{"formula": "Y2ScBiO6", "sg": "No. 146", "xc": "DFT (PBEsol)", "volume [Å³/atom]": 14.1}
{"formula": "As", "case": "2D slab", "xc": "HSE06@PBE", "calculated smallest direct gap [eV]": 2.790}
{"formula": "Fe3CoB4", "sg": "No. 6", "xc": "DFT (PBEsol)", "volume [Å³/atom]": 7.7}
{"formula": "PbSi5Ge6", "sg": "No. 8", "xc": "MACE-MPA-0 (machine-learned potential)", "remark": "without LO-TO splitting", "highest zone-center phonon [cm-1]": 319}
{"formula": "Sc2GaAl3N6", "sg": "No. 156", "xc": "HSE03", "calculated smallest direct gap [eV]": 2.921}
{"formula": "α-Ga4GeO8", "case": "-2% biaxial strain parallel to (010)", "xc": "MACE-MPA-0 (machine-learned potential)", "volume [Å³/atom]": 11.0, "measured": "unstrained Ga4GeO8 (C2/m): volume = 10.84 Å³/atom (diffraction)"}
{"formula": "YScGaN3", "sg": "P3m1", "xc": "DFT-LDA", "volume [Å³/atom]": 11.4}
{"formula": "Si5CGe4", "sg": "Imm2", "case": "+1.5% biaxial strain in the (001) plane", "xc": "MACE-MPA-0 (machine-learned potential)", "energy relative to the unstrained cell [meV/atom]": 2.473, "mean in-plane stress, positive in tension [GPa]": 1.362}